- ScOAt (space group Pmmn): HSE06 calculated minimum vertical gap between the valence and conduction bands 2.67 eV
- Cs2PtI4 (space group P42/mnm): r²SCAN+rVV10 net magnetic moment μ 0.00 Bohr magnetons per atom
- K2MnTe2 (space group Ibam): HSE06 calculated minimum vertical gap between the valence and conduction bands 3.42 eV
- TiZnAl2 (space group P4/mmm): r2SCAN formation enthalpy -0.42 eV per atom [measured: TiZnAl2 (alloy, Pm-3m): formation enthalpy -140 kJ/mol (300 K, direct drop calorimetry)]
- K5Sb2I (space group I4/mcm): r²SCAN, averaged at 300 K direction-averaged hole mass 3.18 m_e
- NaPH2S4 (space group Fdd2): r²SCAN+rVV10 net magnetic moment μ 0.00 Bohr magnetons per atom
- AuReO4 (space group P3121): r2SCAN net magnetic moment μ 0.00 Bohr magnetons per atom
- AgICl4 (space group Ibam): r²SCAN+D4 calculated density 3.82 g/cm³, formation energy ΔE_cp relative to the most competing phases 8 meV atom⁻¹
- Be2AlF7 (space group P21): r²SCAN+rVV10 (remark: without LO-TO splitting) ω_max(Γ) 965 1/cm
- Föppl-structure Li2O2: optB86b-vdW net magnetic moment μ 0.00 Bohr magnetons per atom
- CaBi2Br2 (space group P-3m1): r2SCAN volume per atom 38.2 Å³/atom
- NbSeBr (space group P63mc): r2SCAN m*_DOS,e 2.17 m_e, smallest principal value of the conduction-band effective mass tensor 0.56 m_e, electron effective mass in the heaviest direction 0.75 m_e, energy separation to the next conduction band at the CBM 0.65 eV, hole density-of-states effective mass 1.13 m_e, smallest principal effective mass of holes 1.14 m_e